Computed values

With PET-OMat-S (machine-learned potential), we obtain for Ta4GaInC2 [P-6m2, #187] a bulk modulus B_0 of 178 GPa.

With PBEsol, we obtain for TaPt2Al [P4/mmm] a bulk modulus B_0 of 234 GPa.

Calculations on HgZn2Te3 [Imm2] with Stillinger-Weber (force field) yield a bulk modulus B_0 of 48 GPa.

With PBEsol, we obtain for In4BAs5 [I-4, #82] a bulk modulus B_0 of 65 GPa.

Calculations on ZrNb2CN2 [Imm2] with PBEsol yield a bulk modulus B_0 of 295 GPa.

Calculations on YV2Ga2 [I4/mmm] with HSE06 yield a bulk modulus B_0 of 117 GPa.

With PET-OMAD-S (machine-learned potential), we obtain for Mg2TaN3 [C2/c, #15] a bulk modulus B_0 of 151 GPa.

As measured, TiAl3 (I4/mmm) has a bulk modulus of 97 GPa (ultrasonic pulse echo). With PET-OMAD-S (machine-learned potential), we obtain for titanium trialuminide [Pmmm, #47] a bulk modulus B_0 of 96 GPa.

With PET-OMAD-S (machine-learned potential), we obtain for LaRh2SiAs [I4mm] a bulk modulus B_0 of 134 GPa.

With PBEsol, we obtain for MgPd2Zn [P4/mmm, #123] a bulk modulus B_0 of 130 GPa.

Calculations on Zr3TeS3Se2 [Cm] with rVV10 yield a bulk modulus B_0 of 31 GPa.

Calculations on Ga3NPAs [Imm2, #44] with PBEsol yield a bulk modulus B_0 of 97 GPa.